Computed values

| Compound | Space group | Case | Functional | Remark | Result | measured |
|---|---|---|---|---|---|---|
| CaCH2O3Cl | C2/m, no. 12 | Br_Cl, 1 in 4 | GGA-PBE | - | calculated widest band gap in the vicinity of the Fermi level 3.415 eV; calculated electronic gap between occupied and empty levels 3.415 eV | - |
| rutile magnesium fluoride | P42/mnm, no. 136 | neutral V_F, 24-atom cell | HSEsol | - | calculated widest band gap in the vicinity of the Fermi level 5.984 eV; calculated electronic gap between occupied and empty levels 1.469 eV; total spin magnetic moment of the cell 1 Bohr magnetons; max. atomic spin moment m_s 0.039 Bohr magnetons | undoped MgF2 (P42/mnm): band gap = 12.0 eV |
| InGaP2 | Cm | - | HSE06 hybrid DFT | - | calculated widest band gap in the vicinity of the Fermi level 1.995 eV; calculated electronic gap between occupied and empty levels 1.995 eV | InGaP2 (phase not stated): band gap = 1.8 eV |
| GeSb2S2Te2 | R3m | neutral Sb vacancy (site 1 of 2), 28-atom cell | HSE06 hybrid DFT | - | calculated widest band gap in the vicinity of the Fermi level 0.832 eV; calculated electronic gap between occupied and empty levels 0.000 eV | - |
| spinel cadmium aluminum selenide | - | neutral Cd_Se, 28-atom cell | GGA-PBEsol | - | calculated widest band gap in the vicinity of the Fermi level 1.201 eV; calculated electronic gap between occupied and empty levels 0.000 eV | undoped CdAl2Se4 (I-4): band gap = 3.08 eV (13 K, optical energy gap) |
| GeSc2Te4 | I-4m2, no. 119 | neutral Ge_Sc (site 2 of 2), 35-atom cell | r2SCAN meta-GGA | - | calculated widest band gap in the vicinity of the Fermi level 0.665 eV; calculated electronic gap between occupied and empty levels 0.000 eV | - |
| GeSi5 | P-1, no. 2 | As_Ge, 1 in 4 | GFN1-xTB (tight binding) | - | calculated widest band gap in the vicinity of the Fermi level 0.448 eV; calculated electronic gap between occupied and empty levels 0.000 eV | - |
| W2Mo2S5Se3 | - | atomically thin sheet | DFT-LDA | - | calculated widest band gap in the vicinity of the Fermi level 1.613 eV; calculated electronic gap between occupied and empty levels 1.613 eV | - |
| SnSSe | P3m1, no. 156 | - | PBEsol+D3 | - | calculated widest band gap in the vicinity of the Fermi level 0.491 eV; calculated electronic gap between occupied and empty levels 0.491 eV | SnSSe (alloy, P-3m1): band gap = 1.59 eV (nanostructure, diffuse reflectance) |
| W3MoO12 | Amm2, no. 38 | F_O (site 1 of 5), 1 in 24 | GGA-PBE | - | calculated widest band gap in the vicinity of the Fermi level 0.460 eV; calculated electronic gap between occupied and empty levels 0.000 eV | - |
| willemite-II Si3N4 | I-43d | S substituting for N, 1 in 16 | GGA-PBE | - | calculated widest band gap in the vicinity of the Fermi level 2.959 eV; calculated electronic gap between occupied and empty levels 0.000 eV | undoped Si3N4 (amorphous): band gap = 5.0 eV (approximate value) |
| ZnAl2O4 spinel | Fd-3m | neutral H interstitial, 28-atom cell | HSE06@PBE | doubtful | calculated widest band gap in the vicinity of the Fermi level 2.026 eV | - |